Simulation summary

At the PBE+D3(BJ) level, WMoS3Se (space group Pm) (remark: doubtful) shows a CBM effective mass of 0.57 m_0.
At the r²SCAN+rVV10 level, As substituting for Te (site 2 of 2) in Cd5S2SeTe2 (space group Cm) (1 in 6) (remark: doubtful) shows a total spin magnetic moment of the cell of 0.354 μB and a max. atomic spin moment ms of 0.072 μB.
At the DFT-LDA level, the (11-20) surface plane of HfWN2 (space group P-6m2) (3.7 Å thick layer) (remark: doubtful: it includes the strain energy of another functional's geometry) shows an E_surf of 1.80 J m⁻².
At the PBEsol+D3(BJ) level, hexagonal cadmium telluride shows a computed direct band gap of 0.500 eV. Experimentally, CdTe (P63mc) has a band gap of 1.47 eV (film, UV-Vis absorption).